Simulation summary

Q: What does PW91 give for Au3CuSn4 [C2/m] (remark: doubtful: it includes the strain energy of another functional's geometry)?
A: The energy of formation is 0.0 eV/atom.

Task: estimate the DFT (PBEsol) result for a neutral Al vacancy (site 3 of 6) in InAl6P7 [Cm] (42-atom cell, from the pure elements).
Answer: defect formation energy 5.1 eV

Task: estimate the DFT (PBE) result for Ni3Al4 [C2/m].
Answer: density of states within about 0.2 eV of the Fermi level 0.506 states/eV per atom

Measurements on undoped NaSbTe2 (alloy, Fm-3m) find a band gap of 0.47 eV.
Task: estimate the LAK result for a neutral vacancy on the antimony sublattice (V_{Sb}) in NaSbTe2 [R-3m] (28-atom supercell).
Answer: calculated widest gap near the Fermi level 1.345 eV and calculated gap between filled and empty levels 0.000 eV

Q: What does DFT (PBE) give for a rock salt TiN(001) slab [Fm-3m] (t_film = 10.6 Å)?
A: The surface energy is 1.2 J/m2.

Task: estimate the r2SCAN+rVV10 result for Zn substituting for Li (3-fold site) in LiCaSn [P-6m2] (1 in 12).
Answer: substitution energy 0.0 eV

In the lab, Si0.5Ge0.5 (alloy, amorphous) shows an optical gap of 1.43 eV (film, hydrogenated a-Si,Ge:H, about 50 at.% Ge, magnetron sputtered, Tauc plot).
Task: estimate the HSE06@PBE result for a zinc blende SiGe(110) slab [F-43m] (4.0 Å slab, dangling bonds saturated with H).
Answer: calculated band gap 2.8 eV

Q: What does DFT (PBE) give for a BaSr4O5(010) slab [Immm] (t_film = 5.2 Å)?
A: The electron affinity is 1.1 eV.

Task: estimate the DFT (PBEsol) result for the (11-20) surface of HgZnSSe [P3m1] (6.1 Å film).
Answer: electron affinity 4.2 eV

Q: What does MACE-MPA-0 (machine-learned potential) give for a wurtzite BP(10-10) slab [P63mc] (t_film = 8.3 Å)?
A: The surface energy is 1.5 J/m2.

Q: What does DFT (r2SCAN) give for a thin film exposing the (11-20) face of Li3InGa (t ≈ 9 Å, outermost In atoms replaced with Hg)?
A: The work function is 3.7 eV.

Q: What does WC give for a full-Heusler CrCo2Al(110) slab (t_film = 6.0 Å) (remark: doubtful)?
A: The work function is 4.7 eV.